Simulation summary

| Formula | Symmetry | Theory | Result | observed |
|---|---|---|---|---|
| sodium chloride | - | r²SCAN+rVV10 | volume 21.3 Å³/atom | volume 22.43 Å³/atom (diffraction) |
| ScLuAl2O6 | P-3m1, no. 164 | PBE | lattice constant a 3.316 Å; lattice constant c 11.57 Å; density 5.574 g/cm³; mean distance to the nearest neighbour 1.935 Å | - |